Computed values

cubic PtNiAl2 (Fm-3m); r2SCAN meta-GGA; mean atomic volume: 13.2 Å³/atom
trigonal ScSnIO6 (P312), +2.4% (0001) biaxial strain; HSE06 hybrid DFT; calculated min. direct gap: 2.162 eV
cubic TiAuIn (F-43m); WC; mean atomic volume: 20.5 Å³/atom
orthorhombic calcium trisulfide (CaS3) (Aea2), -2.25% (001) biaxial strain; DFT-LDA; mean atomic volume: 19.9 Å³/atom
cubic Rb2SiH6 (Fm-3m); DFT (PBEsol); mean atomic volume: 14.2 Å³/atom
Nb3V3Al2 (I4mm); r2SCAN meta-GGA; mean atomic volume: 15.7 Å³/atom
tetragonal YScIn2N4 (P4mm), under biaxial strain of +2% in the (001) plane, other dimensions fixed; HSE06 hybrid DFT; calculated min. direct gap: 1.766 eV; strain energy per atom: 12.19 meV per atom; mean biaxial stress (tension positive): 7.226 GPa
orthorhombic Ba2MgP2 (Cmc21); r2SCAN meta-GGA; lattice parameter along the a axis: 4.484 angstrom; unit cell dimension b: 16.98 angstrom; c-axis length: 8.050 angstrom; volumetric mass density: 3.911 g/cm3; mean NN distance: 2.857 angstrom; mean Ba–neighbor distance (7 nearest neighbors): 3.364 angstrom
tetragonal Mg6PtAg (I4/mmm); HSE06 hybrid DFT; mean atomic volume: 19.4 Å³/atom
TaIrRhAl (R3m); HISS; D(E) averaged from about 0.4 eV below to about 0.4 eV above E_F: 0.598 states/eV per atom
cubic HfPtCuZn (F-43m), lattice parameters set to TaPtCuZn values; r2SCAN meta-GGA; D(E) averaged from about 0.2 eV below to about 0.2 eV above E_F: 0.495 states/eV per atom; avg. Fermi velocity v_F: 5.181 10⁵ m/s; Drude ħω_p (rms average over x, y and z): 5.090 eV; ρ_0λ averaged over transport directions: 10.64 10⁻¹⁶ Ω m²
monoclinic Pd3PtGe (Pm); r2SCAN meta-GGA; volumetric mass density: 12.29 g/cm3; mean NN distance: 2.482 angstrom; mean Pd–neighbor distance (2 nearest neighbors): 2.484 angstrom; mean Pt–neighbor distance (2 nearest neighbors): 2.485 angstrom
rhombohedral RbMg2BO3Br2 (R32); r2SCAN meta-GGA; formation energy from the elements: -2.51 eV per atom
monoclinic Ta2Ru2RhCo3 (C2/m); PET-OMat-S (machine-learned potential); polycrystalline shear modulus in the Voigt-Reuss-Hill approximation: 120.7 GPa; E_VRH: 308.9 GPa; VRH Poisson's ratio: 0.279; longitudinal sound speed in the polycrystalline material: 5.527 km s⁻¹; polycrystalline transverse sound velocity: 3.058 km s⁻¹; Debye temperature derived from elastic moduli: 425.3 K
triclinic Si2Sb2Te5Se (P1); r2SCAN+D3(BJ); mean atomic volume: 31.4 Å³/atom
rhombohedral RbNbCl6 (R-3), P = 8 GPa; M06-2X; calculated min. direct gap: 6.015 eV
cubic TaRhNi4 (F-43m); HSE06 hybrid DFT; calculated band gap: 0.00 eV
monoclinic Cs2KCo3Se6 (C2/m); MACE-MPA-0 (machine-learned potential) (remark: without LO-TO splitting); ω_max(Γ): 236 cm^-1
Se5S3 (P1), at 4 GPa; HSE06+D3; calculated min. direct gap: 2.145 eV
tetragonal SrAgSi3 (I4mm); HSE06 hybrid DFT; calculated band gap: 0.00 eV
AuInAg2 (P4mm); HISS+SOC; D(E) averaged from about 0.2 eV below to about 0.2 eV above E_F: 0.275 states/eV per atom
tetragonal MgInAlTe4 (I-4); r2SCAN meta-GGA; electron effective mass: 0.44 m₀
tetragonal La2Zn2PSbO2 (P4mm), under uniaxial strain of +3% in the [100] direction; r2SCAN+SOC; strain energy per atom: 7.422 meV per atom; uniaxial stress (+ tensile, − compressive): 3.894 GPa
cubic Rh7Ga (Fm-3m), under uniaxial strain of +2.4% in the [001] direction; DFT (PBEsol); mean atomic volume: 13.6 Å³/atom
B1 calcia; CAM-B3LYP; mean atomic volume: 13.9 Å³/atom; vs measured: volume 13.95 Å³/atom (298 K, diffraction)
rhombohedral ZnNi (R-3m); DFT (PBEsol); D(E) averaged from about 0.2 eV below to about 0.2 eV above E_F: 0.711 states/eV per atom; Drude ħω_p (rms average over x, y and z): 4.680 eV; basal-plane Drude plasma energy ħω_p: 3.921 eV; Drude ħω_p (c-axis component): 5.912 eV; ρ_0λ averaged over transport directions: 9.076 10⁻¹⁶ Ω m²; ρλ figure of merit for basal-plane transport: 12.31 10⁻¹⁶ Ω m²
KCdSbCl6 (P312), -2% biaxial strain in the (0001) plane; optPBE-vdW; mean atomic volume: 30.5 Å³/atom
rhombohedral In2GeS (R-3m); r2SCAN meta-GGA; D(E) averaged from about 0.2 eV below to about 0.2 eV above E_F: 0.387 states/eV per atom; avg. Fermi velocity v_F: 8.243 10⁵ m/s
monoclinic KAgAcScSe4 (P2/m); r2SCAN meta-GGA; mean K–neighbor distance (6 nearest neighbors): 3.267 angstrom; mean Ag–neighbor distance (6 nearest neighbors): 2.983 angstrom
orthorhombic Lu2S2Te (Immm), lattice parameters set to Sc2S2Te values; HSE06 hybrid DFT; calculated min. direct gap: 2.431 eV
tetragonal BeAg2TiS4 (I-42m); DFT (PBEsol); frequency of the lowest Γ-point optical mode (negative values denote imaginary frequencies): 46.88 cm^-1
orthorhombic Mg2Hg2STe3 (Pmm2); DFT (PBEsol); directionally averaged hole effective mass (harmonic mean): 0.150 m₀; polycrystalline shear modulus in the Voigt-Reuss-Hill approximation: 13.24 GPa; E_VRH: 35.89 GPa; VRH Poisson's ratio: 0.355; longitudinal sound speed in the polycrystalline material: 3.203 km s⁻¹